According to PBEsol0, AgInSSe in Cc, #9 has a computed energy gap of 1.71 eV.
According to PBE0@PBE, Li2InAlS4 in I-4, #82 has a computed energy gap of 4.73 eV.
According to GGA-PBE, ScInGa2O6 in Cm, #8 (+3% biaxial strain in the (001) plane) has a computed energy gap of 2.00 eV.
According to PBE0@PBE, cubic aluminum antimonide (+1.5% biaxial strain in the (001) plane) has a computed energy gap of 2.18 eV. Experimentally, unstrained AlSb (F-43m) has a band gap of 1.6 eV.
At the LDA level, beta-Sn3N4 in P63/m shows a computed energy gap of 0.63 eV. Experiment gives Sn3N4 (γ, spinel, Fd-3m) a band gap of 1.55 eV.
According to LDA, TiPt2IrSi4 in Pm, #6 has a computed energy gap of 0.00 eV.
At the GGA-PBEsol level, KLiTa2O6 in Cmmm, #65 shows a computed energy gap of 2.01 eV.
According to HSE06, ordered Mg0.5Zn0.5Se in P3m1, #156 has a computed energy gap of 2.62 eV.